First-principles data

Pb6Sn(CO3)7 (space group #173) was studied in hybrid DFT (HSE06), where its calculated VBM–CBM gap equals 4.06 eV.
InBF4 (space group F-43m) was studied in HSE06, of the electrons alone, at long wavelengths, where its n_max − n_min equals 0.000 and its optical refractive index equals 1.470.
LiAlSi2O6 (space group #15) was studied in DFT (r2SCAN), where its calculated VBM–CBM gap equals 6.46 eV.
Rh2BeSi2 (space group #164) was studied in DFT (r2SCAN), where its E_form equals -0.63 eV per atom.
Experimentally, Hg3Se2Cl2 (I213) has a band gap of 3.2 eV (diffuse reflectance). Hg3Se2Cl2 (space group #115) was studied in hybrid DFT (HSE06), where its calculated VBM–CBM gap equals 0.75 eV.
Within BEEF-vdW, BaIr2P2 (space group I4/mmm) (compare: structure) is found to have a DFT formation energy E_form (BEEF-vdW) of -0.848 eV per atom, a formation energy uncertainty from the BEEF-vdW ensemble of 0.067 eV per atom, an uncertainty in the energy above the trial's reported lower-energy polymorph of 25 meV per atom and a percentage of ensemble members favoring it over the trial's reported lower-energy structure of 27 %.
Within scattering in proportion to the density of states in r2SCAN with spin-orbit coupling, AuSe2Cl (space group #63) (temperature: 300) is found to have a Seebeck coefficient S at 300 K and zero doping for a scattering rate proportional to the density of states of 27 μV/K.
Within hybrid DFT (HSE06), scandium phosphate (space group #63) is found to have a calculated lowest direct bandgap of 6.17 eV.
Within DFT (r2SCAN), AcAlSiH (space group P3m1) is found to have a cell volume per atom of 19.3 Å³ per atom.
Within r2SCAN+rVV10, from the Fermi surface, Pt2Ag3 (space group #194) is found to have a ⟨ħω_p⟩ of 6.69 eV.
Cs4SnSiP4 (space group #5) was studied in r2SCAN+rVV10, where its calculated density equals 3.44 g/cm3, its formation energy ΔEcp relative to the most competing phases equals 170 meV per atom and its E_coh per atom equals 2.98 eV per atom.
Within r2SCAN+rVV10, NaCdO(OH) (space group #63) is found to have an electron density-of-states effective mass of 0.29 mₑ, a m*e along the lightest axis of 0.24 mₑ, a largest principal value of the conduction-band effective mass tensor of 0.46 mₑ, a splitting between the lowest and next conduction bands at the conduction band minimum of 2.59 eV, a m*_DOS,h of 4.32 mₑ and a smallest principal effective mass of holes of 0.51 mₑ.
YbCu2Ge2 (space group #139) was studied in DFT (PBEsol), where its temperature coefficient of the phonon-limited resistivity at 300 K equals 0.35 % per K.
Sr4Zr3(CN2)10 (space group #7) was studied in DFT (r2SCAN), where its cell volume per atom equals 16.8 Å³ per atom.
Within hybrid DFT (HSE06), K2Na3Au5H15 (space group #69) is found to have a calculated VBM–CBM gap of 1.44 eV.
Experimentally, TbMnO3 (orthorhombic perovskite, Pnma) has a highest zone-centre phonon of 644.4 cm⁻¹ (single crystal, 300 K, far-infrared reflectivity). terbium manganite (space group #63) was studied in PBEsol, harmonic, where its minimum PBEsol ω_opt at Γ (< 0 if imaginary) equals -80 cm⁻¹, its highest Γ-point phonon frequency without LO-TO splitting (PBEsol) equals 594 cm⁻¹, its lowest cell-doubling zone-boundary phonon frequency from PBEsol (imaginary frequencies given as negative) equals -223 cm⁻¹, its largest imaginary phonon frequency from PBEsol (shown as negative, 0 if none) equals -223 cm⁻¹ and its maximum lattice vibrational frequency at the PBEsol level equals 595 cm⁻¹.